DFT results

IrPtGeSi (space group Pm) ((010) plane strained biaxially by +1%) was studied in DFT (PBE), where its mean density of states in a window of roughly ±0.2 eV centred on E_F equals 0.183 states/eV per atom, its E_strain equals 2.637 meV/atom and its mean in-plane stress σ_∥ (positive = tensile) equals 2.728 GPa.
Within DFT (PBE), ordered Sn₀.₇₅Si₀.₂₅O₂ (space group Immm) ((001) plane strained biaxially by +0.75%) is found to have a hole effective mass (harmonic mean over directions) of 1.507 m0, an E_strain of 1.885 meV/atom and a mean in-plane stress σ_∥ (positive = tensile) of 3.357 GPa.
Within DFT (PBEsol), LuTaO₄ (lutetium tantalate) (space group P2₁) is found to have a Debye temperature derived from elastic moduli of 443.2 K.
Within MS2, Rh (metallic rhodium) (under 10 GPa pressure) is found to have a mean density of states in a window of roughly ±0.2 eV centred on E_F of 1.129 states/eV per atom and a Fermi velocity averaged over the Fermi surface of 6.673 10⁵ m/s.
Within DFT (PBEsol), HfZr2TiS8 (space group Pmm2) is found to have a net magnetic moment μ of 0.02 μB/atom.
BaS₂ (barium disulfide) (space group C2/c) ((001) plane strained biaxially by +1%) was studied in PET-OMAD-S+D3(BJ) (machine-learned potential), where its E_strain equals 0.815 meV/atom and its mean in-plane stress σ_∥ (positive = tensile) equals 0.461 GPa.
HfZrTiO₆ (space group P3m1) was studied in DFT (PBE), where its hole effective mass (harmonic mean over directions) equals 0.708 m0.
Pb₂Sn₂S₃Se (space group Pm) (+3% [010]/[100] shear strain) was studied in HSE06 hybrid DFT (remark: doubtful: the step to a band edge, which was taken from another method's bands, may not hold here), where its calculated E_g equals 0.00 eV.
Within DFT (PBEsol), NaSn₃ (space group Pm-3m) is found to have a minimum optical phonon frequency ω_min at the Γ point (imaginary modes negative) of 57.19 cm⁻¹.
tetragonal PbTiO3 (space group P4mm) was studied in DFT (PBE) (remark: doubtful: it relaxed to a cell whose proportions differ from the given one's by over 8%), where its effective mass of electrons equals 0.94 m0.
Within DFT (PBEsol), BaAg2S2 (space group P-3m1) (-3% biaxial strain in the (10-10) plane) is found to have an E_strain of 14.55 meV/atom and a mean in-plane stress σ_∥ (positive = tensile) of -3.472 GPa.
Within DFT (PBE), NaCuHfN₂ (space group P-4m2) is found to have a calculated E_g of 0.29 eV.
rutile ZnF2 (space group P42/mnm) was studied in PBE+U, where its volume equals 11.9 Å³ per atom. In the lab, it shows a volume of 11.56 Å³/atom (293 K, diffraction).
Within r2SCAN meta-GGA, ordered NbAs₀.₃₇₅P₀.₆₂₅ (space group Cm) ((001) plane strained biaxially by +3%, remaining dimensions unchanged) (remark: doubtful: the average over energy may be far from the value at the Fermi level itself, and can even change the other way) is found to have a mean density of states in a window of roughly ±0.4 eV centred on E_F of 0.275 states/eV per atom.
Within MACE-MPA-0 (machine-learned potential), hexagonal Laves phase HfAl₂ ((0001) plane strained biaxially by +2%) is found to have a volume of 17.8 Å³ per atom.
ScTaO4 (space group I-4m2) was studied in DFT (PBE), where its volume equals 13.3 Å³ per atom.
Within DFT-LDA, GaAl₂ (space group P-3m1) is found to have a volume of 16.0 Å³ per atom.
Sn₄C₃Ge (space group P3m1) was studied in DFT-LDA, where its volume equals 18.4 Å³ per atom.
Pb₃Zr₂SnO₉ (space group Amm2) (at the lattice parameters of Pb₃Zr₂TiO₉) was studied in PBE+U, where its calculated minimum vertical band gap equals 2.774 eV.
Within r2SCAN meta-GGA, B2 iron monoaluminide (remark: without LO-TO splitting) is found to have a highest Γ-point phonon frequency of 366 cm⁻¹.
Ag3Cl2Br (space group P-6m2) (on the lattice of Na3Cl2Br) was studied in MACE-MPA-0 (machine-learned potential), where its minimum optical phonon frequency ω_min at the Γ point (imaginary modes negative) equals -55.07 cm⁻¹.
Within vdW-DF-cx, a 2D form of PdTiMoSe₆ (+1.2% equibiaxial in-plane strain) (remark: doubtful) is found to have a work function of 5.48 eV.
Within rigid-ion Morse (force field), GeSi₂O₆ (space group C2) (+2% uniaxial deformation along [001], cell otherwise fixed) is found to have an E_strain of 1.310 meV/atom and a uniaxial stress (+ tensile, − compressive) of 1.485 GPa.
Within DFT (PBEsol), GeSiCSn (space group Pmm2) (under 15 GPa pressure) is found to have a cell parameter a of 3.035 Å, a b lattice parameter of 3.959 Å, a c of 5.243 Å, a ρ_calc of 6.099 g/cm^3, a mean distance to the closest neighbouring atom of 2.036 Å and a minimum first-shell coordination distance d_min of C of 1.833 Å.
CdS (cadmium(II) sulfide) (space group P-6m2) was studied in DFT-LDA, where its Fermi velocity averaged over the Fermi surface equals 4.420 10⁵ m/s and its total energy per atom referenced to the zinc-blende (B3) structure equals 288.4 meV/atom.
Within SevenNet-l3i5 (machine-learned potential), PtNi₃Sn₂Si₂ (space group Pm) is found to have an isotropic shear modulus μ (Hill approximation) of 31.78 GPa and an isotropic Young's modulus in the Voigt–Reuss–Hill (VRH) scheme of 88.26 GPa.
Na3Ag2 (space group P4/mmm) was studied in DFT (PBEsol), where its ρ_calc equals 3.915 g/cm^3, its mean distance to the closest neighbouring atom equals 3.080 Å, its cell parameter a equals 3.722 Å, its c equals 17.43 Å and its average Na-site bond length (first coordination sphere) equals 3.398 Å.
Within rev-vdW-DF2, WSeTe (space group P-6m2) is found to have a calculated minimum vertical band gap of 0.649 eV.
Within GFN1-xTB (tight binding), ordered GaP₀.₅As₀.₅ (space group Pmn2₁) (under uniaxial strain of +0.8% in the [010] direction) is found to have an E_strain of 0.385 meV/atom and a uniaxial stress (+ tensile, − compressive) of 0.687 GPa.
Within SevenNet-l3i5 (machine-learned potential), BaSrInTaO₆ (space group F-43m) (remark: without LO-TO splitting) is found to have a highest Γ-point phonon frequency of 813 cm⁻¹.
Within DFT (PBE), Sm (samarium) (space group P6₃/mmc) is found to have a volume of 38.6 Å³ per atom. In the lab, it shows a volume of 33.79 Å³/atom (diffraction).
Within DFT (PBE), HfZr₅O₆ (space group P-6) (remark: doubtful: it includes the strain energy of another functional's geometry) is found to have a formation energy per atom of -2.69 eV/atom.